First-principles data

Within MS-B86bl, orthorhombic Ti3Pd2PtGe2Si (Amm2) is found to have a theoretical bandgap of 0.0 eV. hexagonal niobium monoselenide (P-6m2) (cell parameters taken from NbS) was studied in OFR2, where its theoretical bandgap equals 0.0 eV. CrAg2 (I4/mmm) was studied in r²SCAN, where its theoretical bandgap equals 0.0 eV. Within r²SCAN, monoclinic Ga3Al5As8 (Cm) (Cm ordering, 58% unlike pairs) is found to have a theoretical bandgap of 1.5 eV. Within BEEF-vdW, tetragonal Zr2MnPt9 (P4/mmm) is found to have a theoretical bandgap of 0.0 eV. Within GW (G0W0@r2SCAN), tetragonal W3MoO12 (I4mm) (under uniaxial strain of -2.4% in the [100] direction) is found to have a theoretical bandgap of 1.1 eV. Within PBEsol, tetragonal Nb3Co (P4/mmm) (cell parameters taken from Nb3Ru) is found to have a theoretical bandgap of 0.0 eV. Within HSE06+D3, monoclinic bismuth selenide bromide (P2_1/m) is found to have a theoretical bandgap of 1.9 eV. Experimentally, BiSeBr (Pnma) has an optical gap of 1.54 eV (light polarised E perpendicular to c). Within HSEsol, monoclinic Ni2CuAl4 (C2/m) is found to have a theoretical bandgap of 0.0 eV. Within HSE06+D3, orthorhombic tin(II) oxide (Cmce) (under an applied pressure of 6 GPa) is found to have a theoretical bandgap of 1.5 eV. In the lab, SnO (P4/nmm) at ambient pressure shows a band gap of 0.7 eV. LiGaSe2 (I-42d) (on the lattice of LiAlSe2) was studied in HSE06, where its theoretical bandgap equals 3.2 eV. In the lab, unstrained LiGaSe2 (I-42d) shows a band gap of 3.3 eV (powder, diffuse reflectance). Within vdW-DF2, MgCd4Zn2Te7 (Imm2) (+2% uniaxial strain along [100]) is found to have a theoretical bandgap of 0.6 eV. Within r²SCAN, hexagonal W2MoTe6 (P-6m2) is found to have a theoretical bandgap of 1.0 eV. alpha-trisilicon tetranitride (strained +3.6% in shear between [0001] and [11-20]) was studied in HSE06, where its theoretical bandgap equals 6.1 eV. Experiment gives unstrained Si3N4 (P31c) an optical gap of 5.6 eV (powder, diffuse reflectance edge). Within AM05, rhombohedral Mo15Sn2Se19 (R-3c) is found to have a theoretical bandgap of 0.0 eV. Within HSE06+D3, monoclinic TeAsI (Pm) (Pm ordering, 67% unlike pairs) is found to have a theoretical bandgap of 1.1 eV. Within WC, tetragonal BaLuTe2H (P4/mmm) is found to have a theoretical bandgap of 0.8 eV. tetragonal Y3Pd2Mg (P4/mmm) (cell parameters taken from Y3Pd2Al) was studied in HISS, where its theoretical bandgap equals 0.0 eV. trigonal Mg2ZnSb2 (P3m1) was studied in HSE06 (remark: doubtful), where its theoretical bandgap equals 0.4 eV. tetragonal WIr5Al4 (P4/mmm) was studied in vdW-DF3-opt1, where its theoretical bandgap equals 0.0 eV. tetragonal SrHfO3 (I4/mcm) (+0.75% uniaxial strain along [110]) was studied in SCAN+rVV10, where its theoretical bandgap equals 4.6 eV. Experiment gives unstrained SrHfO3 (cubic perovskite, Pm-3m) a band gap of 6.1 eV. monoclinic NaP3O8 (C2/m) (under uniaxial strain of -2% in the [001] direction) was studied in HSE06, where its theoretical bandgap equals 6.8 eV. LaAg7O12 (Im-3) was studied in MS2, where its theoretical bandgap equals 0.0 eV. SrWO4 (I41/amd) (on the lattice of BaWO4) was studied in HSE06, where its theoretical bandgap equals 6.1 eV. Within PBEsol, monoclinic Rb2PbCl4 (C2/m) is found to have a theoretical bandgap of 3.2 eV. Within LDA, hexagonal W3TaS8 (P-6m2) is found to have a theoretical bandgap of 0.0 eV. Within rSCAN, rhombohedral Cd5S3SeTe (R3m) (under an applied pressure of 8 GPa) is found to have a theoretical bandgap of 0.0 eV. Within r²SCAN, monoclinic IrHgS4 (P2/m) is found to have a theoretical bandgap of 0.0 eV. cubic BiRuO3 (Pm-3m) was studied in PBEsol, where its theoretical bandgap equals 0.0 eV. Within HSE06, rhombohedral Cd5Zn2Se7 (R3m) is found to have a theoretical bandgap of 1.6 eV. tetragonal Pb2AlTaO6 (P4/mmm) (cell parameters taken from Pb2FeTaO6) was studied in GW (G0W0@HSE06), where its theoretical bandgap equals 3.2 eV. hexagonal RbBeP (P6_3/mmc) was studied in mBEEF, where its theoretical bandgap equals 1.3 eV.